Simulation summary

When CuZn (Pm-3m) at ambient pressure is measured, the volume is 12.77 Å³/atom (diffraction). With rSCAN, we obtain for β′-CuZn (at a pressure of 10 GPa) an average volume per atom of 12 A^3/atom.